When the InAlP2(1 0 0) surface (P-4m2, tetragonal) is calculated with r2SCAN+rVV10, the semilocal electron affinity is 3.76 eV and the semilocal ionisation energy is 5.61 eV. We ran r2SCAN+rVV10 on the HgZn(SH)SCl(0 0 1) surface (P21/m, monoclinic) (remark: about 1.3 eV less on a face of like energy) and found that its semilocal ionisation energy is 7.09 eV and its semilocal electron affinity is 5.20 eV. When Sr4AcAsSe4 (I4/m, tetragonal) is calculated with HSE06 hybrid DFT, the calculated least direct gap is 1.52 eV and the calculated band gap with spin-orbit coupling is 1.51 eV. When Ag2GeS3 (Pnnm, orthorhombic) is calculated with HSE06 hybrid DFT, the calculated band gap is 2.04 eV. As measured, Ag2GeS3 (Cmc21) has a band gap of 1.98 eV (optical absorption edge). When the GeBr2(1 0 2) surface (Pnma, orthorhombic) is calculated with r2SCAN+rVV10, the surface energy is 0.11 J/m2. When IrPtAlSi3 (R3m, rhombohedral) is calculated with r2SCAN meta-GGA, the density is 8.78 g/cm³, the energy above competing phases is 41 meV/atom, the cohesive energy is 5.72 eV/atom and the states at Fermi level is 0.31 per eV per atom. We ran r2SCAN+rVV10 on the Cu2InAlTe4(1 0 2) surface (I-42m, tetragonal) and found that its surface energy is 0.50 J/m2. We ran r2SCAN meta-GGA on RuNb38O39 (Pmmm, orthorhombic) and found that its net magnetic moment is 0.00 μB/atom. When the In6AsP5(0 1 0) surface (C222, orthorhombic) is calculated with r2SCAN+rVV10, the surface energy is 0.99 J/m2. When Mg2Zr3N5 (I4/mmm, tetragonal) is calculated with DFT (PBEsol), the density is 5.76 g/cm³, the energy above competing phases is 21 meV/atom and the states at Fermi level is 0.13 per eV per atom. We ran r2SCAN meta-GGA on the (001) surface of CuNb3O8 (P21/c) (on: cation) and found that its adsorption energy of CO on a metal or metalloid ion is -1.15 eV. We ran HSEsol on Li8HgSn11Br32 (C2/m, monoclinic) and found that its net magnetic moment is 0.00 μB/atom. When the BiCuOTe(1 0 1) surface (P4/nmm, tetragonal) is calculated with r2SCAN meta-GGA, the work function is 3.64 eV. When Hf2Zr4Pb2SnC4 (P3m1, trigonal) is calculated with r2SCAN meta-GGA, the density is 9.61 g/cm³, the energy above competing phases is 35 meV/atom, the cohesive energy is 6.57 eV/atom and the states at Fermi level is 0.27 per eV per atom. We ran r2SCAN+rVV10 on CsNaBa2Hg2Se2S2F2 (C2/m, monoclinic) and found that its density is 5.91 g/cm³, its energy above competing phases is 44 meV/atom and its cohesive energy is 3.67 eV/atom. We ran r2SCAN meta-GGA on a neutral N vacancy in CaSm2Gd5N8 (I4/mmm) (remark: 4f moments left out) and found that its change of the net moment by a vacancy is 2.98 μB.